Simulation summary

rVV10 predicts that C10H10FeN4O10 (P-1, triclinic) has a largest spin moment on one atom of 3.493 μB.

DFT-LDA predicts that CoGaGe (P4/nmm) (-2.4% biaxial strain in the (001) plane) (remark: doubtful: the smearing may have much effect on the result) has a largest spin moment on one atom of 0.000 μB.

AM05+SOC gives CsReF6 (R-3m, rhombohedral) a largest spin moment on one atom of 1.436 μB and a largest orbital moment on one atom, in size of 0.666 μB.

WC gives MnTiF6 (Fm-3m, cubic) (ε_biax = -1.5% in the (111) plane) a largest spin moment on one atom of 4.417 μB, a magnetocrystalline anisotropy (positive for an easy axis) of 0.000 meV/atom, a magnetocrystalline anisotropy per volume (positive for an easy axis) of 0.003 MJ/m³, an orbital moment of the most magnetic element of 0.003 μB, an energy relative to the unstrained cell of 2.326 meV/atom and a mean in-plane stress, positive in tension of -1.011 GPa.

DFT (PBEsol) predicts that Na3Mn2BiO6 (C2/m, monoclinic) (P = 15 GPa) has a largest spin moment on one atom of 3.388 μB.

r2SCAN+rVV10 predicts that Co4NiVS8 (R3m, rhombohedral) (ε_biax = +1% in the (0001) plane) has a largest spin moment on one atom of 2.159 μB.

HSEsol predicts that La2MnZnAs2S2 (P-4m2) (+1% biaxial strain in the (100) plane, other dimensions held) has a largest spin moment on one atom of 4.245 μB.

BEEF-vdW predicts that Ti7In4 (R-3m, rhombohedral) (remark: doubtful) has a largest spin moment on one atom of 0.526 μB.

DFT (PBEsol) predicts that MnBi2S4 (C2/m) (spins ferromagnetic) has a largest spin moment on one atom of 4.059 μB.

DFT (PBEsol) gives Li2CrCl4 (C2/m) a largest spin moment on one atom of 3.588 μB.

sX-LDA predicts that V9O17 (P-1, triclinic) has a largest spin moment on one atom of 1.878 μB.

WC predicts that Ni2SiO4 (Fd-3m, cubic) (uniaxially strained by -1.5% along [111], zero transverse strain) has a largest spin moment on one atom of 1.559 μB. Experimentally, unstrained Ni2SiO4 (Pnma) has an ordered moment of 2.03 μB (for Ni, 2 K, neutron powder diffraction).

DFT (PBEsol) predicts that HfFeCd4 (F-43m, cubic) (remark: not the ground state; doubtful) has a largest spin moment on one atom of 2.591 μB.

PBE0 gives KNi2IO6 (R3) (remark: not the ground state) a largest spin moment on one atom of 1.777 μB.

PBE+U gives Ba3Sr2V5O14 (P1) a largest spin moment on one atom of 2.100 μB.

PBEsol+SOC gives BaCo2F6 (P-31m, trigonal) a largest spin moment on one atom of 2.674 μB and a largest orbital moment on one atom, in size of 0.159 μB.

HSE06 hybrid DFT predicts that DyMoO4 (I41/amd, tetragonal) has a largest spin moment on one atom of 4.928 μB.

r2SCAN meta-GGA gives Sr3Fe2Ge4O14 (C2, monoclinic) a largest spin moment on one atom of 4.090 μB.

r2SCAN meta-GGA predicts that NaLiV3O7 (Fmmm) has a largest spin moment on one atom of 0.940 μB.

HSE12s gives VTe (Cmcm, orthorhombic) a largest spin moment on one atom of 2.527 μB.

DFT (PBEsol) gives Mg4NiO5 (C2/m) (spins up-up-down) a largest spin moment on one atom of 1.522 μB and an energy relative to the parallel start of 6.741 meV per Ni atom.

HSE06 hybrid DFT predicts that Rb2ReCl6 (Fm-3m) (on the lattice of K2ReCl6) has a largest spin moment on one atom of 2.610 μB.

HSE06 hybrid DFT predicts that Ga2CrTeO8 (Cmmm, orthorhombic) (in the In2CrTeO8 lattice) has a largest spin moment on one atom of 2.293 μB.

HSE06 hybrid DFT gives Y6OsO12 (R-3) a largest spin moment on one atom of 1.477 μB.

HSE06 hybrid DFT predicts that Na2VS2F (C2/m, monoclinic) (P = 4 GPa) has a largest spin moment on one atom of 1.786 μB.

DFT-LDA predicts that Mg6MnO8 (Fm-3m) has a largest spin moment on one atom of 2.653 μB.

GAM predicts that KRuBi2O6 (R3) has a largest spin moment on one atom of 1.992 μB.

r2SCAN+rVV10 predicts that an atomically thin sheet of TiCl3 has a largest spin moment on one atom of 0.909 μB.

PBEsol+SOC predicts that NpCl4 (I41/amd, tetragonal) has a largest spin moment on one atom of 2.756 μB and a largest orbital moment on one atom, in size of 3.614 μB.

DFT (PBEsol) predicts that Mg2VO3 (Immm) (-2% uniaxial strain along [010]) has a largest spin moment on one atom of 2.281 μB, an energy relative to the unstrained cell of 4.235 meV/atom and a uniaxial stress, positive in tension of -7.266 GPa.

HSE06 hybrid DFT predicts that Ba2RuZnO6 (I4/mmm, tetragonal) (in the Sr2RuZnO6 lattice) has a largest spin moment on one atom of 1.103 μB.

TASK predicts that MgVO3 (Cmcm, orthorhombic) (ε_biax = +0.8% in the (100) plane) has a largest spin moment on one atom of 1.136 μB.